DFT-r2SCAN gives neighborite (F$_3$MgNa) an elastic shear modulus of 47 GPa and a Young's modulus of elasticity of 117 GPa. When it is measured, the shear modulus is 46.7 GPa (single crystal, Brillouin spectroscopy). DFT-r2SCAN gives NbTi$_2$Zn (I4/mmm, #139) a formation enthalpy of -0.08 eV atom⁻¹. DFT-r2SCAN gives BaW2O6 (C2/m) a compression modulus of 104 GPa. DFT-r2SCAN predicts that ScMn2BC (Cmcm) has a compression modulus of 170 GPa. r²SCAN+rVV10 predicts that O$_7$PbTi$_3$ (P2$_1$/m, #11) has a formation enthalpy of -3.03 eV atom⁻¹. r²SCAN+rVV10 predicts that AlNaO$_8$S$_2$ (C2/m, #12) has a V/N of 11.3 Å^3/atom. DFT-r2SCAN gives CTi$_3$Tl (Pm$\bar{3}$m, #221) a ρ of 7.83 g cm⁻³, a decomposition energy (negative if stable) of 15 meV atom⁻¹, a cohesive energy of 5.28 eV atom⁻¹ and a N(E$_F$) of 0.58 per eV per atom. r²SCAN+U gives CuKNb$_3$O$_9$ (Pnc2, #30) a stabilisation energy of spiral magnetic order with respect to the lowest-energy collinear order of 0.0 meV per magnetic atom, an angular deviation δθ from collinearity for the nearest twisted spin pair in the magnetic spiral of 0.00 deg and a spin-spiral rotation angle per unit length of 0 ° per nm. DFT-r2SCAN predicts that PS$_3$Sc$_4$ (Pm$\bar{3}$m, #221) has a formation enthalpy of -2.05 eV atom⁻¹. DFT-HSE06 predicts that cubic Rb$_2$Te has a calculated energy band gap of 2.71 eV. Experiment gives Rb2Te (phase not stated) a band gap of 3.3 eV. r²SCAN+U predicts that Fe$_6$O$_{15}$Ti$_4$ (P$\bar{1}$, #2) has an elastic shear modulus of 61 GPa and a Young's modulus of elasticity of 164 GPa. DFT-r2SCAN predicts that H$_6$MgNi$_3$ (R3, #146) (remark: the crystal is unstable) has a reaction energy for H$_2$ evolution of -0.15 eV per molecule. r²SCAN+U gives CrF$_6$In$_3$ (Pnnm, #58) (remark: the magnetic order is undecided) a magnetization M of 0.30 Bohr magnetons per atom. r²SCAN+U gives rutile F$_2$Mn a V/N of 13.2 Å^3/atom. Measurements on it find a volume of 13.11 Å³/atom (diffraction). r²SCAN+rVV10 gives the NaS$_3$Tl (221) surface (Cmc2$_1$, #36) an E$_{surf}$ of 0.35 J/m^2. DFT-r2SCAN gives Fe$_3$LiNi$_{12}$ (P4/mmm, #123) a formation enthalpy of -0.09 eV atom⁻¹. r²SCAN+rVV10 gives C$_3$Ca$_2$ (C2/m, #12) a formation enthalpy of -0.30 eV atom⁻¹. r²SCAN+U predicts that MgO$_6$W$_2$ (Pmn2$_1$, #31) has a formation enthalpy of -2.27 eV atom⁻¹. HSEsol predicts that Bi$_4$Cu$_3$La$_3$ (I$\bar{4}$3d, #220) has a formation enthalpy of -0.85 eV atom⁻¹. DFT-PBEsol predicts that full-Heusler Co$_2$FeGa (compare: elements) has a volume V from the PBE functional revised for solids (PBEsol) of 11.19 Å^3/atom, a PBEsol formation enthalpy ΔH$_f$ at 0 K of -0.231 eV atom⁻¹ and a maximum local magnetic moment (PBEsol) of 2.73 μB. As measured, it has a volume of 11.80 Å³/atom (diffraction) and a formation enthalpy of -0.267 eV per atom (give or take 0.027, at 298 K, by direct synthesis calorimetry). PBEsol+DMFT at 600 K, paramagnetic gives MgMnN2 (R-3m) a largest DMFT instantaneous on-site magnetic moment (z component) of 3.19 μB, a largest long-time local moment (z component, paramagnetic DMFT) of 2.94 μB and an E$_g$ (DMFT, paramagnetic) of 1.4 eV. DFT-r2SCAN gives half-Heusler CoNbSb a structural energy difference, ZrBeSi prototype minus this structure of 152 meV atom⁻¹. r²SCAN with spin-orbit coupling in second variation predicts that Fe$_3$Ta$_4$ (P6/mmm, #191) has an orbital moment m$_L$ of the most magnetic atom calculated with r²SCAN of 0.073 μB. DFT-r2SCAN gives Ag$_2$GeMgS$_4$ (P$\bar{4}$2m, #111) a formation enthalpy of -0.62 eV atom⁻¹. DFT-HSE06 gives Cs$_3$IO (P6$_3$/mmc, #194) a calculated energy band gap of 2.94 eV. DFT-HSE06 predicts that AlAsIn$_2$S$_3$ (Cm, #8) has a calculated energy band gap of 1.37 eV. DFT-r2SCAN gives BCrNb (Pnma, #62) a magnetization M of 0.00 Bohr magnetons per atom. DFT-r2SCAN predicts that defect chalcopyrite In$_2$Se$_4$Zn has a V/N of 27.5 Å^3/atom. In experiments on In2Se4Zn (I-4), the volume is 26.60 Å³/atom (diffraction). DFT-r2SCAN gives the Fe$_7$Mn (104) surface (I4/mmm, #139) an E$_{surf}$ of 2.43 J/m^2. DFT-r2SCAN predicts that MnRhGe (Ima2) has a formation enthalpy of -0.54 eV atom⁻¹. DFT-HSE06 gives ZnGaAsS (R3m) a calculated energy band gap of 1.92 eV. DFT-r2SCAN gives C$_4$CoSc$_3$ (Immm, #71) a magnetization M of 0.00 Bohr magnetons per atom.